According to HISS, orthorhombic SrPdMnGe2 (F222) has a computed band gap of 0.0 eV.
According to HSE06, orthorhombic Zr2ZnGa5 (Cmmm) has a computed band gap of 0.0 eV.
At the RS-DDH level, tetragonal Sr3PtO4 (I4/mmm) (on the lattice of Ba3PtO4) shows a computed band gap of 3.6 eV.
According to evGW0@r2SCAN, tetragonal KLiMg2Bi2 (P4mm) has a computed band gap of 1.1 eV.
According to TASK, orthorhombic Cd3ZnTe3S (Pmm2) (-2% uniaxial strain along [001]) has a computed band gap of 1.7 eV.
According to PBEsol, orthorhombic Na3InP2 (Ibam) (-1% biaxial strain in the (001) plane) has a computed band gap of 0.8 eV. In the lab, unstrained Na3InP2 (P21/c) shows a band gap of 1.37 eV (powder, UV-Vis reflectance).
At the HSE06 level, Mg3CdO4 (C2/m) (on the lattice of Mg3ZnO4) shows a computed band gap of 4.6 eV.
According to HISS, BaSi (Cmcm) has a computed band gap of 0.0 eV.
According to HSE06, orthorhombic Ga3AlBP5 (Imm2) (on the lattice of Ga3AlBAs5) has a computed band gap of 1.7 eV.
At the HSE06 level, LaAlO3 (Imma) shows a computed band gap of 5.2 eV. Measurements on LaAlO3 (perovskite, R-3c) find a band gap of 5.6 eV.
According to HSE06, full-Heusler TiFe2Ge (Fm-3m) has a computed band gap of 1.8 eV.
According to vdW-DF-cx, rhombohedral magnesium nitride (Mg3N2) (R-3c) (at 16 GPa) has a computed band gap of 1.9 eV. In the lab, Mg3N2 (anti-bixbyite, Ia-3) at ambient pressure shows a band gap of 2.8 eV.